Simulation summary

With r²SCAN+U, we obtain for chromium vanadate (CrVO4) (No. 13) an atomic volume of 9.6 Å³ per atom. In experiments on CrVO4 (Cmcm), the volume is 11.38 Å³/atom (diffraction).
With r²SCANh, we obtain for MgBe2N2 (No. 164) an atomic volume of 7.5 Å³ per atom. Experiment gives MgBe2N2 (P-3m1) a volume of 7.70 Å³/atom (diffraction).
With r²SCAN, we obtain for KCeSe4 (No. 125) an atomic volume of 28.6 Å³ per atom.
With r²SCAN+rVV10, we obtain for Cs2SrMgBi2 (No. 26) an atomic volume of 39.0 Å³ per atom.
Calculations on Ba2Mg2Sb2Se (No. 166) with GGA-PBE yield an atomic volume of 34.0 Å³ per atom.
With r²SCAN, we obtain for Sr7Fe2Se10 (No. 12) an atomic volume of 29.2 Å³ per atom.
Calculations on Ta2VO6 (P42/mnm) with r²SCAN+U yield an atomic volume of 11.6 Å³ per atom. As measured, it has a volume of 11.05 Å³/atom (diffraction).
Calculations on CrMn3P4 (No. 6) with GGA-PBE yield an atomic volume of 12.1 Å³ per atom.